Calculated properties

crystal, space group, system, theory, remark, result, measured
WMoCAl, P3m1, -, r²SCAN, -, ab-plane electron-phonon resistivity at room temperature 29.58 micro-ohm cm; phonon-limited resistivity along the c axis at room temperature 90.60 micro-ohm cm; λ 0.722; electron mean free path λ (300 K) 4.058 nm, -
Mg2ZnTe3, I-4m2, -, GGA-PBEsol, -, Debye temperature derived from elastic moduli 192.3 K, -
AuIn2, Fm-3m, +1% uniaxial strain along [110], GGA-PBEsol, -, cell volume per atom 23.3 A^3/atom, unstrained AuIn2 (Fm-3m): volume = 22.91 Å³/atom (diffraction)
CdZnS2, R3m, -, GGA-PBEsol, -, elastic stiffness constant C33 124.3 GPa; elastic stiffness constant C44 20.30 GPa; Poisson's ratio from the Hill-averaged bulk and shear moduli 0.347; longitudinal wave velocity of the polycrystalline aggregate 4.659 km/s; transverse sound velocity vt of the polycrystalline aggregate 2.257 km/s; Debye temperature derived from elastic moduli 270.2 K, -
HfZrNb2N4, P-6m2, -, GGA-PBEsol, -, elastic stiffness constant C33 600.9 GPa; elastic stiffness constant C44 145.8 GPa; Poisson's ratio from the Hill-averaged bulk and shear moduli 0.262; longitudinal wave velocity of the polycrystalline aggregate 7.403 km/s; transverse sound velocity vt of the polycrystalline aggregate 4.205 km/s; Debye temperature derived from elastic moduli 626.3 K, -
Pb4Te3Se, Pm-3m, -, GGA-PBEsol, -, isotropic shear modulus μ (Hill approximation) 27.58 GPa; isotropic Young's modulus in the Voigt–Reuss–Hill (VRH) scheme 69.28 GPa; highest phonon frequency at q = 0 for the cell used in the calculation 90.82 cm⁻¹; Poisson's ratio from the Hill-averaged bulk and shear moduli 0.256; longitudinal wave velocity of the polycrystalline aggregate 3.175 km/s; transverse sound velocity vt of the polycrystalline aggregate 1.818 km/s, -
Ti3MoAl2N2, P3m1, -, WC, doubtful: it includes the strain energy of another functional's geometry, heat of formation -1.07 eV atom⁻¹, -
cubic ScN, -, +0.75% (001) biaxial strain, WC, -, lowest ω_opt(Γ) (< 0 if imaginary) 295.9 cm⁻¹, -
HfRuNiSi2, I-4m2, -, r²SCAN, -, density of states N(E) averaged over approximately EF ± 0.2 eV 0.413 states/eV per atom; isotropic shear modulus μ (Hill approximation) 100.2 GPa; isotropic Young's modulus in the Voigt–Reuss–Hill (VRH) scheme 258.0 GPa; elastic stiffness constant C11 304.5 GPa; elastic stiffness constant C12 152.0 GPa; elastic stiffness constant C13 139.4 GPa, -
YCo3B2, P6/mmm, -, GGA-PBEsol, -, bulk modulus B 225 GPa, -
BaMg2Sb2, P-3m1, -0.8% (0001) biaxial strain, PBE+D3, -, strain energy 1.089 meV per atom; mean in-plane normal stress in the tension-positive convention -0.684 GPa, -
LaYO3, P3m1, 1.5 GPa, DFT-LDA, -, CBM effective mass 0.98 mₑ, -
W2AlN, P6_3/mmc, -, PW91, doubtful: it includes the strain energy of another functional's geometry, heat of formation -0.03 eV atom⁻¹, -
LiPd7, Fm-3m, -, MACE-MPA-0 (machine-learned potential), -, heat of formation -0.15 eV atom⁻¹, -
PtGeO2, R-3m, -, GGA-PBEsol, -, cell volume per atom 12.2 A^3/atom, -
LiBGeO4, I-4, -, PET-OMAD-S (machine-learned potential), -, cell volume per atom 10.0 A^3/atom, volume = 9.99 Å³/atom (diffraction)